How well do first-principles methods describe Gd2AuAl6Si4 (R-3m)?

Volume. Calculations give 20.01 Å³/atom with DFT-PBE, 19.8 Å³/atom with DFT-r2SCAN and 20.06 Å³/atom with PBE+U. Experiment gives 19.58 Å³/atom (293 K, diffraction).

Lattice constant c. Calculations give 50.85 Å with PBE+U. In the lab it is 50.593 Å (293 K, diffraction).

Lattice constant a. Calculations give 4.215 Å with PBE+U. In the lab it is 4.175 Å (293 K, diffraction).